Simulation summary

Ga8TaTi4Sc [C2/m], ε_[001] = -3%, uniaxial / PBE / a 8.509 Å / lattice parameter b 6.615 Å / lattice constant c 8.251 Å / crystallographic density D_x 7.077 g/cm3 / mean NN distance 2.616 Å / minimum distance from Ti to its nearest neighbors 2.661 Å
zircon-type ZrSiO4, ε_[110] = -1.5%, uniaxial / PBE / a 6.656 Å / lattice constant c 6.043 Å / crystallographic density D_x 4.549 g/cm3 / mean NN distance 1.723 Å / minimum distance from O to its nearest neighbors 1.639 Å / distance from O to its farthest first-shell neighbor 1.639 Å; vs measured: unstrained ZrSiO4 (zircon, I41/amd): a = 6.606, c = 5.982 Å (single crystal, 296 K, single-crystal X-ray diffraction), density = 4.68 g/cm³ (theoretical density)
vacancy-ordered double perovskite PdCs2Br6 / PBEsol / a 10.57 Å / crystallographic density D_x 4.787 g/cm3 / mean NN distance 2.756 Å; vs measured: a = 10.64 Å (K2PtCl6 type)
ZrS [P4/nmm], biaxially strained by -2.25% in the (001) plane / LDA / a 3.480 Å / crystallographic density D_x 6.134 g/cm3; vs measured: unstrained ZrS (P4/nmm): a = 3.55, c = 6.31 Å (diffraction)
CuAl [P4/mmm], biaxially strained by +2% in the (110) plane / PBE / a 2.875 Å / lattice constant c 3.354 Å / crystallographic density D_x 5.427 g/cm3 / mean NN distance 2.611 Å / minimum distance from Cu to its nearest neighbors 2.611 Å / distance from Cu to its farthest first-shell neighbor 2.875 Å; vs measured: unstrained CuAl (body-centered orthorhombic): density = 5.13 g/cm³
SnCdO2 [P4mm] / r2SCAN+rVV10 / a 3.883 Å / lattice constant c 4.410 Å / crystallographic density D_x 6.570 g/cm3 / mean NN distance 2.185 Å / minimum distance from Sn to its nearest neighbors 2.168 Å / distance from Sn to its farthest first-shell neighbor 2.168 Å
InScN2 [C2/m], biaxially strained by +0.75% in the (001) plane / LDA / a 14.10 Å / lattice parameter b 3.247 Å / lattice constant c 6.325 Å / crystallographic density D_x 6.653 g/cm3 / mean NN distance 2.237 Å / minimum distance from N to its nearest neighbors 2.199 Å
hcp Mg [P6_3/mmc], ε_[11-20] = +2.25%, uniaxial / PBEsol / a 3.152 Å / lattice constant c 5.126 Å / crystallographic density D_x 1.793 g/cm3 / mean NN distance 3.150 Å / minimum distance from Mg to its nearest neighbors 3.150 Å / distance from Mg to its farthest first-shell neighbor 3.252 Å; vs measured: unstrained Mg (hcp, P63/mmc): a = 3.209, c = 5.213 Å (293 K), density = 1.7 g/cm³ (298 K)
w-InN, biaxially strained by +2.4% in the (0001) plane / PBE / a 3.669 Å / lattice constant c 5.688 Å / crystallographic density D_x 6.453 g/cm3 / mean NN distance 2.203 Å / minimum distance from In to its nearest neighbors 2.203 Å / distance from In to its farthest first-shell neighbor 2.213 Å; vs measured: unstrained InN (hexagonal, P63mc): density = 6.88 g/cm³ (298 K); unstrained InN (wurtzite, P63mc): a = 3.548 Å (298 K)
TiCaO2Se [Amm2], at 10 GPa / PBE / a 4.901 Å / lattice parameter b 5.513 Å / crystallographic density D_x 4.415 g/cm3 / mean NN distance 2.131 Å / Ti-site bond length averaged over the 4 nearest neighbours 1.956 Å
In4NSb3 [P-4m2] / PBEsol / a 4.332 Å / lattice constant c 12.22 Å / crystallographic density D_x 6.072 g/cm3 / mean NN distance 2.606 Å
VTaSe5 [I4mm], at 3 GPa / PBE / a 6.644 Å / lattice constant c 11.05 Å / crystallographic density D_x 4.265 g/cm3 / mean NN distance 2.315 Å / minimum distance from V to its nearest neighbors 2.247 Å / distance from V to its farthest first-shell neighbor 2.344 Å